| Compound | Space group | System | Theory | Remark | Result | lab value |
|---|---|---|---|---|---|---|
| rhombohedral B$_5$Bi$_2$As$_2$Sb | R3m | (0001) in-plane biaxial strain of +2% | B1WC | - | calculated bandgap energy 1.00 eV | - |
| Ga7AlS8 | P3m1 | - | DFT-r2SCAN | - | calculated bandgap energy 1.73 eV | - |
| orthorhombic Zr$_2$AlIn | Pmmm | - | DFT (LDA) | - | ΔH$_f$ -0.43 eV per atom | - |
| tetragonal TaCu$_2$ | I4/mmm | - | EAM (force field) | - | min. optical phonon freq. at Γ (imag. as negative) 133.4 1/cm | - |
| rhombohedral aluminum monotelluride (AlTe) | R3m | - | PET-OMat-S (machine-learned potential) | doubtful: it includes the strain energy of another functional's geometry | ΔH$_f$ -0.37 eV per atom | - |
| trigonal magnesium hexafluorostannate (MgSnF$_6$) | P312 | - | DFT (LDA) | - | calculated min. direct gap 5.146 eV | - |
| trigonal KNaCu$_2$Se$_2$ | P-3m1 | (0001) plane strained biaxially by -3%, remaining dimensions unchanged | PET-OMAD-S+D3(BJ) (machine-learned potential) | without LO-TO splitting | top zone-centre optical mode 278 1/cm | - |
| hexagonal WMoS$_4$ | P-6m2 | uniaxial [11-20] strain of -1% | r2SCAN+rVV10 | - | total energy per atom referenced to zero strain 1.369 meV per atom; uniaxial stress (tension positive) -2.379 GPa | - |
| Na2CrSnI6 | R3 | - | DFT-r2SCAN | - | ΔH$_f$ -1.02 eV per atom | - |
| Cs2HgGeSe4 | I-42m | - | DFT-r2SCAN | - | mean atomic volume 33.2 A^3/atom | - |
| BaSr7Sn16 | Pm | - | HSE03 | - | BaSn$_2$–SrSn$_2$ mixing energy (Pnma endmembers as reference) 8.339 meV per atom | - |
| 1T-titanium disulfide | - | shear strain of +2.25% between the [11-20] and [1-100] directions | HSE06+D3(BJ) | doubtful | calculated min. direct gap 0.908 eV | - |
| monoclinic PtAu$_3$ | C2/m | (001) plane strained biaxially by +2.4%, remaining dimensions unchanged | r2SCAN+SOC | doubtful: the average over energy may be far from the value at the Fermi level itself, and can even change the other way | DOS near E$_F$ (about ±0.2 eV) 0.407 states/eV per atom | - |
| orthorhombic W$_2$Mo$_4$Co$_3$Ru | Amm2 | - | r2SCAN+rVV10 | - | ΔH$_f$ 0.13 eV per atom | - |
| BaSi2 | P4332 | +0.5% uniaxial strain along [001] | DFT-r2SCAN | - | mean atomic volume 25.6 A^3/atom | unstrained BaSi2 (P-3m1): volume 25.20 Å³/atom (diffraction) |
| monoclinic Y$_2$H$_2$SeS$_3$ | Pm | uniaxial [010] strain of +0.75% | DFT-r2SCAN | - | calculated min. direct gap 2.730 eV | - |